Computed values

formula	space group	case	functional	calculated bandgap energy [eV]	experiment
Mg4Pt5Cu	P4/mmm	(110) slab, t_film = 8.3 Å	HSE06 hybrid DFT	0.00	-
BaSrCdPBi	Cmc21	(010) slab, t_film = 17.0 Å	HSE06 hybrid DFT	0.25	-
silver gallium disulfide	Pmn21	-	HSE06 hybrid DFT	0.76	AgGaS2 (I-42d): band gap 2.73 eV
W2Mo	I4/mmm	(100) surface, 11.0 Å film	HSE03	0.00	-
Pd8AgZn2	C2/m	(100) surface, 6.5 Å film	HSE06 hybrid DFT	0.00	-
In2PBi	I-42d	(110) surface, 4.5 Å film	GW (G0W0@r2SCAN)	2.53	-
Ta5Rh4Pd	P4/mmm	-	r2SCAN+SOC	0.00	-
Ba8Zn3HgO12	P1	-	r2SCAN meta-GGA	2.50	-